DFT results

When ordered Cd0.5Mg0.5S0.5Te0.5 [Pmm2, #25] (ε_biax = -1.5% in the (100) plane) is calculated with revPBE0, the computed minimum direct energy gap is 2.556 eV.

We ran r2SCAN0 on ordered Cd0.5Zn0.5S [R3m, #160] and found that its computed minimum direct energy gap is 3.396 eV.

When Na2KP [Pmmn, #59] is calculated with RS-DDH, the computed minimum direct energy gap is 1.089 eV.

When herzenbergite (SnS) (ε_biax = -1.5% in the (001) plane) is calculated with CAM-B3LYP, the computed minimum direct energy gap is 4.266 eV. In experiments on unstrained SnS (alpha-SnS, orthorhombic Pnma), the smallest direct gap is 1.3 eV (single crystal, 300 K, spectroscopic ellipsometry).

We ran r2SCAN meta-GGA on AlGaScN3 [I4mm, #107] (-0.8% [001] uniaxial strain) and found that its computed minimum direct energy gap is 1.243 eV.

We ran r2SCAN meta-GGA on Al3GaBAs5 [R3m, #160] (ε_biax = -1.5% in the (0001) plane) and found that its computed minimum direct energy gap is 0.559 eV.

When Ga2STe2 [Imm2, #44] is calculated with r2SCAN meta-GGA, the computed minimum direct energy gap is 1.919 eV.

When Cd4PbS3Te2 [R3m] (on the lattice of Cd4HgS3Te2) is calculated with HSE06 hybrid DFT, the computed minimum direct energy gap is 1.165 eV.

We ran HSE06 hybrid DFT on ZnMg2O3 [C2/c, #15] and found that its computed minimum direct energy gap is 4.869 eV.

When Zn2MgS2Te [Imm2, #44] (-0.8% [100] uniaxial strain) is calculated with MVS, the computed minimum direct energy gap is 2.377 eV.

We ran WC on Ag3Na3Sb2 [R-3m, #166] and found that its computed minimum direct energy gap is 0.525 eV.

We ran r2SCAN meta-GGA on GaAl2As2Sb [Imm2] (+3.6% biaxial strain in the (010) plane) and found that its computed minimum direct energy gap is 1.085 eV.

When RhLiNa2Cl6 [R3, #146] (+1.6% [0001] uniaxial strain) is calculated with r2SCAN+rVV10+SOC, the computed minimum direct energy gap is 2.264 eV.

When AuBa2P [Fm-3m, #225] (biaxially strained by +1.5% in the (111) plane, cell otherwise fixed) is calculated with HISS+SOC, the computed minimum direct energy gap is 1.404 eV.

We ran sX-LDA on tetragonal SiS2 (ε_biax = -0.8% in the (100) plane) and found that its computed minimum direct energy gap is 3.800 eV.

We ran BEEF-vdW on spinel ZnGa2O4 [Fd-3m] (+3% uniaxial strain along [110], other dimensions held) and found that its computed minimum direct energy gap is 2.206 eV.